## In6SbAs4P (Cm), neutral Sb on the In site (SbIn) (site 4 of 4), 36-atom simulation cell
DFT (PBE) results
computed E_LUMO − E_HOMO: 0.000 eV

## delafossite LaCuO2
MACE-MPA-0+D3(BJ) (machine-learned potential) results
volume per atom: 18.0 Å^3/atom
experiment: volume 18.10 Å³/atom (diffraction)

## RuIrBr6 (P-31m), I substituting for Br, 1 in 18
DFT (PBEsol) results
average DOS within approximately ±0.4 eV of the Fermi level: 0.398 states/eV per atom

## BaHfAl4 (R3m), neutral Ba interstitial, under +1% of biaxial strain in the (111) plane, 24-atom cell
DFT (PBEsol) results
average DOS within approximately ±0.4 eV of the Fermi level: 0.547 states/eV per atom

## AlF3 (R-3m)
PET-MAD-S 1.6 (machine-learned potential) results
modulus of rigidity (Hill average): 76.85 GPa
Hill-averaged Young's modulus: 192.4 GPa
stiffness matrix element C11: 313.9 GPa
stiffness matrix element C12: 36.88 GPa
stiffness matrix element C44: 50.67 GPa
Voigt-Reuss-Hill Poisson ratio ν_VRH: 0.252

## (010)-oriented TiMo surface (Cmme), 9.1 Å thick film
DFT (PBE) results
remark: doubtful: it includes the strain energy of another functional's geometry
surface formation energy: 2.15 J m-2

## purple plague (Al2Au) (Fm-3m), (111) surface, 10.4 Å thick film
EAM (force field) results
surface formation energy: 0.71 J m-2

## 3R-NbSe2 (R3m), 2D sheet, 1L
MS2 results
vacuum work function: 5.64 eV
experiment: NbSe2 (P63/mmc): work function 5.9 eV

## MgO (Fm-3m), Au substituting for Mg, 12.5% Au
hybrid DFT (HSE06) results
computed E_LUMO − E_HOMO: 1.673 eV
M_tot per cell: 1 Bohr magnetons
highest spin magnetic moment among all atomic sites: 0.521 Bohr magnetons

## (110)-oriented MnNiAs surface (F-43m), 10.0 Å thick film
DFT (r2SCAN) results
remark: doubtful: it includes the strain energy of another functional's geometry
surface formation energy: 1.41 J m-2

## Al2SeS (P63mc), 2D sheet, 2-layer slab
PBE+D3(BJ) results
cleavage energy E_cl: 0.28 J m-2

## FeSi-type RuSi (P213), neutral Si-on-Ru antisite, 32-atom cell, Si-rich
vdW-DF-C09 results
remark: doubtful: it includes the strain energy of another functional's geometry
defect formation enthalpy ΔH_f: 0.70 eV

## Ge9Sn2Si (Cm)
PBEsol+SOC results
remark: doubtful: it includes the strain energy of another functional's geometry
formation enthalpy: 0.05 eV/atom

## (100)-oriented Si3GeSn2 surface (Imm2), 8.2 Å thick hydrogen-passivated film
revPBE results
electron affinity χ: 3.50 eV

## Y2O3 (R-3c)
DFT (PBEsol) results
volume per atom: 14.3 Å^3/atom
experiment: Y2O3 (Ia-3): volume 14.90 Å³/atom (295 K, diffraction)

## K2BiPb3 (R-3m)
PET-OMat-S (machine-learned potential) results
K_0: 26 GPa

## BaZrAl4SiGe3 (Pm)
MACE-MPA-0 (machine-learned potential) results
modulus of rigidity (Hill average): 28.39 GPa
Hill-averaged Young's modulus: 74.48 GPa
maximum phonon frequency at Γ (simulation cell): 366.3 cm-1
ΔH_mix relative to BaZrAl4Ge4 (P2/m) and BaZrAl4Si4 (P2/m): 5.761 meV/atom
Voigt-Reuss-Hill Poisson ratio ν_VRH: 0.312
isotropic aggregate V_P: 4.825 km s⁻¹

## (010)-oriented LiC surface (Immm), 16.9 Å thick film
PBEsol+D3 results
remark: doubtful: it includes the strain energy of another functional's geometry
surface formation energy: 1.17 J m-2

## A15 Nb3Pt, Zr-on-Nb substitution (ZrNb), sublattice concentration 1/24
DFT (PBE) results
average DOS within approximately ±0.4 eV of the Fermi level: 1.006 states/eV per atom

## (001)-oriented orthorhombic BaI2 surface, 21.1 Å thick film
PBE+D3 results
computed band-gap energy: 3.52 eV

## CaZrPt6 (P4/mmm), neutral interstitial Pt (Pt_i), 32-atom supercell, elemental reference states
PET-OMat-S (machine-learned potential) results
defect formation enthalpy ΔH_f: 3.14 eV

## Ru2Pt2NiAl5 (P4mm)
DFT (PBE) results
remark: without LO-TO splitting
highest-frequency Γ mode without LO–TO splitting: 373 cm-1

## HfTaCN (R3m)
DFT (PBEsol) results
cell parameter a: 3.163 Å
lattice parameter c: 15.54 Å

## Sb3GaSeS3Te2, 2D sheet
r2SCAN+D3(BJ) results
remark: doubtful
electron affinity χ: 4.42 eV

## (11-20)-oriented Zn4S3Se surface (P3m1), 9.6 Å thick film
Stillinger-Weber (force field) results
surface formation energy: 1.11 J m-2

## (010)-oriented WTiO4 surface (Cmmm), 13.9 Å thick film
DFT (PBE) results
surface formation energy: 0.69 J m-2

## L21 LuAu2In, neutral Lu vacancy (VLu), 32-atom supercell, elemental reference states
DFT (r2SCAN) results
defect formation enthalpy ΔH_f: 2.82 eV

## SnGe2 (P3m1)
r2SCAN+SOC results
average DOS within approximately ±0.4 eV of the Fermi level: 0.056 states/eV per atom

## Bi3SbS6, neutral S vacancy (VS) (site 3 of 6) in a sheet, 30-atom simulation cell
AM05 results
electron affinity χ: 4.15 eV

## TiTaAl6 (P4/mmm), neutral Ti vacancy (VTi), 32-atom supercell, elemental reference states
PET-OMat-S (machine-learned potential) results
defect formation enthalpy ΔH_f: 2.52 eV

## (11-20)-oriented Ga5N2P2As surface (R3m), 7.2 Å thick film
DFT (r2SCAN) results
electron affinity χ: 4.08 eV

## CoPtNi, (001)-oriented film, film thickness ca. 13 Å, {0001} surface in the underlying hexagonal setting
WC results
computed band-gap energy: 0.00 eV